PtPdSe2Te2, sheet
functional: DFT-r2SCAN
computed band gap: 1.47 eV

α-lead difluoride, (010) face, 5.8 Å slab
functional: PBE0@PBE
computed band gap: 6.45 eV
measured: bulk PbF2 (cubic, Fm-3m): band gap = 5.0 eV

LaYAl2O6 (space group I-42m, no. 121)
functional: DFT-PBE
computed band gap: 3.62 eV

rock-salt lithium chloride, (110) face, 14.3 Å slab
functional: PBE+D3(BJ)
computed band gap: 5.16 eV
measured: bulk LiCl (Fm-3m): band gap = 9.4 eV

BiSbTe3 (space group P2/m, no. 10)
functional: PBE+D4
remark: doubtful: the gap is so narrow that the bands may be crossed or inverted
computed band gap: 0.05 eV

HfNbO4 (space group P-4m2, no. 115)
functional: DFT-PBE
computed band gap: 0.00 eV

GaAlN2 (space group P3m1, no. 156), (11-20) face, 7.9 Å slab
functional: DFT (LDA)
computed band gap: 2.07 eV

Al2GaP2As (space group P3m1, no. 156), (11-20) face, 7.9 Å slab
functional: HSE06+D3(BJ)
computed band gap: 1.94 eV

ZrSiTe (space group P4/nmm), sheet, 2 layers
functional: HSE03
computed band gap: 0.00 eV

W3MoS7Te (space group Cm, no. 8), two-dimensional (2D) nanosheet, thickness 1 layer
functional: r2SCAN+D3(BJ)
computed band gap: 1.77 eV

boron nitride (space group P-6m2, no. 187), two-dimensional (2D) nanosheet, 2 ML
functional: HSEsol
computed band gap: 5.75 eV
measured: BN (P-6m2): optical gap = 6.1 eV (film, 1 layer, 10 K, deep-UV reflectance and photoluminescence)

2H ε-gallium(II) selenide, two-dimensional (2D) nanosheet, 2 ML
functional: GLLB-SC
computed band gap: 2.45 eV
measured: GaSe (trilayer, P-6m2): band gap = 2.3 eV (few layers, film, 3 layers, scanning tunnelling spectroscopy)

CoPt, thin film exposing the (11-20) face, thickness ≈ 8 Å, indexed as {110} in the underlying cubic cell, Ir substituted for the outermost Co
functional: DFT-PBEsol
computed band gap: 0.00 eV

Sb2SeTe2 (space group R3m)
functional: PBE+D3
computed band gap: 0.18 eV
measured: Sb2SeTe2 (alloy, R-3m): band gap = 0.24 eV (300 K, infrared transmission)

hafnium titanate (space group P2/c, no. 13)
functional: PBEsol0
computed band gap: 5.56 eV
measured: HfTiO4 (orthorhombic, Pbcn): optical gap = 3.42 eV (film, annealed, indirect allowed transition, XPS Hf:Ti 0.38:0.62, optical absorption)

CuPt-ordered InGaAs2 (space group R3m), (11-20) surface, 8.4 Å film
functional: DFT-r2SCAN
computed band gap: 1.25 eV
measured: bulk Ga0.5In0.5As (alloy, F-43m): band gap = 0.81 eV

Mg2Sn2As3 (space group R3m, no. 160), (11-20) face, 4.0 Å slab
functional: DFT (LDA)
computed band gap: 0.00 eV

LiH2N (space group Fddd, no. 70)
functional: DFT-r2SCAN
computed band gap: 3.82 eV

Pb2SnS3 (space group P21/m)
functional: HSE06@PBE
computed band gap: 0.55 eV

HfSnO4, thin film exposing the (010) face, film thickness ca. 10 Å, Miller indices {110} referred to the underlying tetragonal lattice
functional: DFT-PBEsol
computed band gap: 1.35 eV

polar orthorhombic zirconium oxide
functional: HSE06@PBE
computed band gap: 5.93 eV
measured: ZrO2 (phase not stated): band gap = 5.7 eV (approximate)

B3 magnesium selenide, (110) face, 16.8 Å slab
functional: HSE06@PBE
computed band gap: 3.66 eV
measured: bulk MgSe (zinc blende, F-43m): band gap = 4.05 eV (300 K)

3C-silicon carbide
functional: DFT (LDA)
computed band gap: 1.32 eV
measured: band gap = 2.4 eV (3C, zincblende, 298 K)

Y2TaNbO8 (space group C2, no. 5)
functional: DFT-PBE
computed band gap: 3.63 eV

ditantalum silicide (space group I4/mcm, no. 140)
functional: revPBE
computed band gap: 0.00 eV
measured: band gap = 0 eV (metallic, no gap)

MgHf2O5 (space group Cmcm)
functional: HSEsol
computed band gap: 6.29 eV

IrAsI, two-dimensional (2D) nanosheet
functional: DFT-PBEsol
computed band gap: 0.00 eV

alpha-lithia, (111) face, 10.6 Å slab
functional: HSE06@PBE
computed band gap: 4.32 eV
measured: bulk Li2O (Fm-3m): optical gap = 6.6 eV (optical absorption)

fluorite cadmium(II) fluoride, (110) face, 3.8 Å slab
functional: r2SCAN+D3(BJ)
computed band gap: 4.00 eV
measured: bulk CdF2 (Fm-3m): band gap = 8.0 eV (approximate)

Hg2Zn3S5 (space group R3m, no. 160), (11-20) face, 3.9 Å slab
functional: HSEsol
computed band gap: 2.96 eV

aluminum antimonide (space group Cmcm, no. 63), (100) face, 8.2 Å slab
functional: DFT-PBEsol
computed band gap: 0.00 eV
measured: bulk AlSb (F-43m): band gap = 1.65 eV (300 K)

4H-tin(IV) sulfide, two-dimensional (2D) nanosheet, 2 ML
functional: DFT-PBE
computed band gap: 1.43 eV
measured: bulk SnS2 (4-layer polytype, P63mc): band gap = 2.22 eV (optical absorption)